[DFT-PBEsol] GeSi₂O₆ (space group C2, #5), +2% (001) biaxial strain: calculated E_gap = 4.61 eV
[GLLB-SC] GeTe, sheet: calculated direct band gap = 1.452 eV
[SevenNet-0 (machine-learned potential)] zircon-type BTaO₄: volume = 9.1 Å^3/atom [lab value: volume = 8.82 Å³/atom (diffraction)]
[HSE06@PBE] ZrSiC₂ (space group P3m1, #156): calculated direct band gap = 1.513 eV
[DFT-PBEsol] Sr4MoFe3O12 (space group P4/mmm), +1.5% uniaxial strain along [100]: volume = 11.5 Å^3/atom
[DFT-PBE] TiWS₃Se (space group P3m1, #156): electronic density of states near the Fermi level (within about 0.2 eV) = 0.235 states/eV per atom
[DFT-PBE] rock-salt silicon carbide (space group Fm-3m, #225): volume = 8.4 Å^3/atom [lab value: SiC (R3m): volume = 10.33 Å³/atom (diffraction)]
[DFT-PBE] SnGeSi₂O₈ (space group Cmm2, #35), uniaxially strained by -1% along [100]: volume = 9.5 Å^3/atom
[DFT-PBE] Ba2SrTi3O9 (space group P3m1), -1.5% biaxial strain in the (001) plane (remark: doubtful: the cells may differ in a second way, such as a distortion that only some of them made, so their differences needn't come from the stated change): calculated direct band gap = 2.498 eV
[AM05] TaNbO5 (space group Pmc21), +1.5% uniaxial strain along [010], other dimensions held (remark: doubtful): electron effective mass m* = 1.05 mₑ
[DFT-PBEsol] TiMoP (space group Pmn2₁, #31), (001) plane strained biaxially by +2.4%, remaining dimensions unchanged: electronic density of states near the Fermi level (within about 0.4 eV) = 0.606 states/eV per atom, average in-plane stress (σ_xx + σ_yy)/2 (tensile > 0) = 10.62 GPa
[DFT-PBEsol] AuIn2 (space group P-3m1): density = 10.51 g/cc, ⟨d_NN⟩ = 2.818 angstrom, a-axis lattice constant = 3.489 angstrom, unit-cell edge length c = 6.391 angstrom, mean bond length between the In site and its 12 nearest neighbours = 3.242 angstrom [lab value: AuIn2 (Fm-3m): density = 10.3 g/cm³]
[DFT (LDA)] ilmenite-type sodium niobium oxide (space group R-3, #148): calculated E_gap = 4.09 eV [lab value: NaNbO3 (orthorhombic perovskite, Pbcm): band gap = 3.45 eV]
[WC] Cr₂Fe₂C (space group P4/mmm, #123) (remark: doubtful): electronic density of states near the Fermi level (within about 0.2 eV) = 0.868 states/eV per atom
[HSEsol] MgZn₄SeTe₄ (space group Imm2, #44): calculated direct band gap = 1.963 eV
[DFT-r2SCAN] tetragonal strontium stannate (space group I4/mcm, #140), +1.5% (100) biaxial strain: unit-cell edge length c = 8.364 angstrom, density = 6.227 g/cc, ⟨d_NN⟩ = 2.175 angstrom, shortest Sn nearest-neighbour distance = 2.053 angstrom, longest Sn–X distance (X = first-shell neighbor) = 2.091 angstrom, out-of-plane strain ε_⊥ for the (100) orientation = -1.129 % [lab value: unstrained SrSnO3 (orthorhombic, Pnma): density = 6.56 g/cm³ (powder, X-ray density)]